Computed values

## SnHfO₄ (Pmmn, #59)
DFT (PBE) results
density: 8.556 g/cm³
mean distance to the nearest neighbour: 2.053 Å
lattice constant a: 3.577 Å
lattice constant b: 3.626 Å
lattice constant c: 10.81 Å
mean distance from the Sn site to its 4 nearest neighbours: 2.060 Å

## Al₄CuRu (P4/nmm, #129), biaxial ε∥ = +2%, (001) plane
DFT (PBE) results
volume: 16.9 Å³/atom

## Hg₂La (P6/mmm, #191)
PET-OMat-S (machine-learned potential) results
volume: 27.1 Å³/atom
measured: volume 25.83 Å³/atom (diffraction)

## YLuO₃ (P3m1, #156)
PBE0@PBE results
calculated smallest direct gap: 6.661 eV

## MoReTe4 (P-6m2)
DFT-LDA results
density of states at the Fermi level: 0.632 states/eV per atom
largest spin moment on one atom: 0.000 μB

## AlGd₃Ge (Pm3̄m, #221)
DFT (PBE) results
energy of formation: -0.12 eV/atom

## WSnNa₆O₈ (P2, #3)
DFT (PBEsol) results
shortest distance from O to its first shell of neighbours: 1.846 Å
longest distance from O to its first shell of neighbours: 2.388 Å

## GaAlO₃ (R3c, #161)
GLLB-SC results
calculated band gap: 6.44 eV
measured: GaAlO3 (alloy, R-3c): band gap 6.45 eV (film, XPS energy-loss onset)

## Ca3O2Se (P-3m1)
r2SCAN meta-GGA results
volume: 17.5 Å³/atom

## AlCuNb₂ (Pmmm, #47), under biaxial strain of +1% in the (001) plane, other dimensions fixed
DFT (PBEsol) results
remark: doubtful
mean Fermi velocity: 3.501 10⁵ m/s

## NbTaAg₂O₆ (R3, #146)
MACE-MPA-0 (machine-learned potential) results
shear modulus (Hill average): 39.15 GPa
Young's modulus (Hill average): 106.2 GPa
elastic constant C11: 202.0 GPa
elastic constant C12: 103.2 GPa
elastic constant C13: 82.69 GPa
elastic constant C33: 176.9 GPa

## ordered Hg₀.₅Zn₀.₅Se (P4̄m2, #115)
PET-OMat-S (machine-learned potential) results
remark: doubtful: it includes the strain energy of another functional's geometry
energy of formation: -0.42 eV/atom